Simulation summary

PET-OMAD-S (machine-learned potential) gives Al$_{3}$RhPd$_{2}$ (P$\bar{3}$m1, No. 164) a B$_{0}$ of 167 GPa.

DFT (LDA) gives PdTeSe (Pmn21) an enthalpy of formation of -0.30 eV atom⁻¹.

hybrid DFT (HSE06) predicts that zinc-blende ZnO (uniaxial ε_[001] = +4.5%, ε$_{⊥}$ = 0) has a computed direct gap E$_{g}$,dir of 2.075 eV. In experiments on unstrained ZnO (zinc blende, F-43m), the band gap is 3.27 eV.

DFT-PBEsol gives ordered Mg$_{0.75}$Zn$_{0.25}$O (Pmmm, No. 47) (uniaxial strain ∥ [010]: -3%) a ΔE vs. the undeformed cell of 7.056 meV/atom and a uniaxial stress (tension positive) of -8.016 GPa.

DFT (r2SCAN) gives LaZnInGa2 (Imm2) an enthalpy of formation of -0.53 eV atom⁻¹.

DFT-PBEsol gives CaLaCu (Cmcm) (on the lattice of CaLaNi) a DOS near E$_{F}$ (about ±0.2 eV) of 1.199 states/eV per atom.

DFT-PBEsol predicts that Ag$_{2}$Lu (I4/mmm, No. 139) has a cell volume per atom of 19.5 Å³ per atom.

LAK gives RuB (P-6m2) (+3.6% biaxial strain in the (11-20) plane, other dimensions held) a DOS near E$_{F}$ (about ±0.2 eV) of 0.302 states/eV per atom, an average v$_{F}$ of 6.229 10⁵ m/s, a ΔE vs. the undeformed cell of 58.25 meV/atom and an average in-plane stress (tensile positive) of 23.14 GPa.

HISS gives Sc$_{2}$PBi (P6$_{3}$/mmc, No. 194) (biaxially strained by +1% in the (11$\bar{2}$0) plane) a computed band gap of 0.00 eV.

PET-OMAD-S+D3(BJ) (machine-learned potential) predicts that BF2 (P21/c) (at 2 GPa) (remark: doubtful: it relaxed to a cell whose proportions differ from the given one's by over 8%) has a cell volume per atom of 11.7 Å³ per atom. As measured, BF2 (P21/c) at ambient pressure has a volume of 14.07 Å³/atom (diffraction).

DFT-PBEsol predicts that Al$_{2}$AuNb (P4/mmm, No. 123) (biaxially strained by +2% in the (100) plane) has a DOS near E$_{F}$ (about ±0.2 eV) of 0.357 states/eV per atom, an average v$_{F}$ of 4.733 10⁵ m/s, a ΔE vs. the undeformed cell of 8.597 meV/atom and an average in-plane stress (tensile positive) of 4.159 GPa.

M06-SX predicts that zinc-blende gallium(III) antimonide (F$\bar{4}$3m, No. 216) has a computed band gap of 1.05 eV. In experiments on it, the band gap is 0.72 eV (sphalerite, at Γ).

DFT (r2SCAN) predicts that Mg$_{2}$SrAs$_{2}$O$_{8}$ (R$\bar{3}$, No. 148) has a conduction-band effective mass of 0.43 m_0.

DFT (LDA) predicts that ordered LaHg$_{0.75}$Zn$_{0.25}$ (P4/mmm, No. 123) (under 8 GPa) has a cell volume per atom of 24.3 Å³ per atom.

DFT (r2SCAN) predicts that ordered SrBr$_{0.25}$Cl$_{1.75}$ (Pm, No. 6) has an ω$_{max}$(Γ) of the simulation cell of 211.9 1/cm and an alloy formation enthalpy from the Pnma parent compounds SrBr$_{2}$ and SrCl$_{2}$ of 5.333 meV/atom.

DFT (r2SCAN) gives GaSc$_{3}$O (P6$_{3}$/mmc, No. 194) a DOS near E$_{F}$ (about ±0.2 eV) of 1.003 states/eV per atom and a total energy with respect to the Pm$\bar{3}$m structure of 49.30 meV/atom.

revPBE0 predicts that Al$_{2}$InN$_{3}$ (Imm2, No. 44) has a computed band gap of 3.64 eV.

DFT-PBEsol gives AgPt$_{2}$Pd$_{2}$La (Imm2, No. 44) a B$_{0}$ of 159 GPa.

PET-MAD-S 1.6 (machine-learned potential) predicts that RuPtRhAl3 (Amm2) has a B$_{0}$ of 166 GPa.

DFT-PBEsol gives Al$_{2}$SrTe$_{4}$ (I422, No. 97) a cell volume per atom of 32.0 Å³ per atom.

DFT-PBEsol predicts that ordered La$_{3}$As$_{1.5}$P$_{0.5}$ (Cm, No. 8) (uniaxial strain ∥ [100]: +1%) (remark: without LO-TO splitting) has a maximum zone-center phonon frequency (no LO-TO splitting) of 252 1/cm.

PET-OMat-S (machine-learned potential) predicts that Al$_{6}$GaP$_{4}$As$_{3}$ (R3m, No. 160) has a lowest zone-center optical phonon frequency (negative if imaginary) of 44.38 1/cm.

G0W0+BSE gives RbCs$_{3}$Sb$_{2}$F$_{10}$ (Amm2, No. 38) an E$_{b}$ (lowest direct exciton) of 1.587 eV, a spectral position of the lowest-energy bright exciton of 6.264 eV and a n(589 nm) with excitonic effects of 1.597.

AM05 predicts that Zn$_{2}$Rh$_{2}$LaB (P4/mmm, No. 123) has an enthalpy of formation of -0.54 eV atom⁻¹.